DFT results

Within DFT-r2SCAN, AgS [No. 216] is found to have an E_f of 0.1 eV per atom.

NaTl₂BiF₆ [No. 14] was studied in DFT-HSE06, where its calculated smallest direct gap equals 5.32 eV.

calcite-type AlBO3 [R-3c] was studied in PBE0, where its mean atomic volume equals 8 A^3/atom. Experimentally, it has a volume of 7.91 Å³/atom (diffraction).

Within DFT-r2SCAN, Li2MgGeO4 [Pmn21] is found to have a modulus of rigidity of 47 GPa and a Young's modulus of 120 GPa.

Within DFT-HSE06, GeSiB₃₈As₃₈ [No. 143] is found to have a magnetic moment of 0.0 μ_B/atom.

the Cd₂AsI(211) surface [No. 122] was studied in r²SCAN+rVV10, where its surface energy per unit area equals 0.4 J m⁻².

the Ta₂NbB₂(100) surface [No. 65] was studied in DFT-r2SCAN, where its surface energy per unit area equals 3.5 J m⁻².

AlWO₄ [No. 71] was studied in DFT-r2SCAN, where its modulus of rigidity equals 153 GPa and its Young's modulus equals 383 GPa.

Within r²SCAN with the coupling to phonons, NbV2Si [P42/mmc] is found to have an electronic heat capacity coefficient γ_el (r2SCAN functional) of 22.39 mJ/(mol K²).

Within anisotropic Eliashberg theory in r²SCAN, YNb₅C₆ [No. 12] (spin-orbit: if heavy) is found to have a T_c (anisotropic Eliashberg, r2SCAN, any SOC correction included) of 11.6 K.

Within r²SCAN+rVV10, TiGeO₄ [No. 18] is found to have an E_f of -2.6 eV per atom.

CsNbO₂F₂ [No. 7] was studied in DFT-r2SCAN, where its E_f equals -3.1 eV per atom.

Al32O47 [C2] (wavelength: 193, thickness: 2000, diameter: 50, bias: 3, gap: HSE06, bands: hse06) was studied in a photodiode's simulation (drift-diffusion, with HSE06's gap and carriers and r²SCAN's spectrum), where its photodiode cut-off frequency equals 6.42 GHz, its quantum efficiency at a wavelength of 193 nm equals 100 %, its bandwidth-efficiency product (BEP) equals 6.42 GHz and its saturation current density J_sat equals 608.4 A/cm².

Within r²SCAN's bands fitted to HSE06's (with spin-orbit coupling), ordered Sn₀.₅Ge₀.₅Te [No. 160] (temperature: 300, bands: hse06, carriers: holes, doping: 19) is found to have a bandgap of the input band structure (HSE06 with SOC) of 0.34 eV.

the Ta₃Re₂B₂(150) surface [No. 65] was studied in DFT-r2SCAN, where its work function Φ equals 5.0 eV.

Cd₂ZnAlSi₂As₅Se [No. 1] was studied in HSEsol, where its mean atomic volume equals 23 A^3/atom.